- Rb2SnSb2 (C2/c): HSE06 theoretical max. energy gap near EF 1.226 eV, theoretical electronic gap between occupied and empty levels 1.226 eV
- FeNi6Al (P4/mmm): LDA DOS near EF (about ±0.4 eV) 0.848 states/eV per atom, DOS spin polarization near EF -28.48 %, maximum local spin moment 2.740 μ_B
- YCuSb2 (P4/nmm, tetragonal), (100) surface plane, 8.5 Å film: r2SCAN E_surf 0.81 J m-2
- FePd2O6, neutral Pd-on-Fe antisite in a sheet, 36-atom cell: r2SCAN+rVV10 (remark: doubtful: the cells may differ in a second way, such as a distortion that only some of them made, so their differences needn't come from the stated change) electron affinity 7.02 eV
- CuGe2P3 (Cc): GAM theoretical direct gap Eg,dir 0.681 eV [measured: CuGe2P3 (E1, F-43m): optical gap = 0.9 eV (powder, 300 K, diffuse reflection)]
- BaAuIn2Si (I4mm), (100) surface, 9.2 Å film: PET-MAD-S 1.6 (machine-learned potential) E_surf 0.74 J m-2
- TiTaMn (I4mm, tetragonal), (110) surface plane, 10.7 Å film: HSE06 DOS near EF (about ±0.2 eV) 0.527 states/eV per atom
- SiC (silicon carbide) (P3m1, trigonal), iridium atom occupying a silicon lattice site (site 5 of 5), 1 in 20: HSE06 (remark: doubtful) theoretical max. energy gap near EF 0.911 eV, total magnetization of the cell 1 μ_B, maximum local spin moment 0.504 μ_B [measured: undoped SiC (8-layer polytype, P63mc): band gap = 2.8 eV (optical)]
- MgYAg6 (C2/m, monoclinic): r2SCAN unit-cell parameter a 9.391 Å, cell length b 4.234 Å, c 8.450 Å
- Ti10AuSb5 (C2, monoclinic), neutral antimony vacancy (next to 2 Au and 8 Ti), 32-atom cell: HSE12s DOS near EF (about ±0.4 eV) 0.662 states/eV per atom
- Sr3MgCd3La (I4/mmm, tetragonal): PET-MAD-S 1.6 (machine-learned potential) V/N 32.5 Å³/atom
- CaHf3N4 (P63/mmc, hexagonal), neutral nitrogen self-interstitial, 48-atom cell, from the pure elements: r2SCAN+SOC (remark: doubtful: it includes the strain energy of another functional's geometry) ΔEf 2.32 eV
- SrInN (P4/nmm): r2SCAN+D3(BJ)-ATM theoretical energy gap 0.00 eV
- SrFeRhAs2 (I-4m2, tetragonal), neutral strontium vacancy, 25-atom cell, from the pure elements: LDA (remark: doubtful: it includes the strain energy of another functional's geometry) ΔEf 2.84 eV
- Mg2Ni3As (P63/mmc, hexagonal), indium atom occupying a magnesium lattice site, 1 in 12: PBEsol DOS near EF (about ±0.4 eV) 0.518 states/eV per atom
- Sc4AgCu2Ga (R-3m), (10-10) surface, 6.7 Å film: HSE06 DOS near EF (about ±0.2 eV) 0.629 states/eV per atom